Computed values

1. tetragonal Mg₃BN₃ (P4/mmm, tetragonal), +2% uniaxial strain parallel to [001]: WC theoretical band gap 0.42 eV
2. Cu2Te2S (C2/m): SOGGA theoretical band gap 0.00 eV
3. tetragonal ordered Cs₀.₅K₀.₅CdCl₂Br (I4/mmm, tetragonal): B3LYP theoretical band gap 2.75 eV
4. rhombohedral Sn₂Cd₃SeTe₄ (R3̄m, rhombohedral), at the lattice parameters of Sn₂Ge₃SeTe₄: DFT-HSE06 theoretical band gap 0.00 eV
5. orthorhombic PbCdS₂ (Amm2, orthorhombic): DFT-HSE06 theoretical band gap 0.38 eV
6. monoclinic CaInAlCl₄F₂ (C2, monoclinic): DFT-PBEsol theoretical band gap 4.20 eV
7. trigonal Cd₃HgZn₂Te₆ (P3m1, trigonal), P = 0.5 GPa: DFT-HSE06 theoretical band gap 1.11 eV
8. tetragonal ordered Mg₀.₅Zn₀.₅O (P4̄m2, tetragonal), -4.5% equibiaxial strain in (001), other strain components zero: r2SCAN0 theoretical band gap 4.75 eV; vs measured: Mg0.5Zn0.5O (alloy, P63mc): band gap = 4.5 eV (film)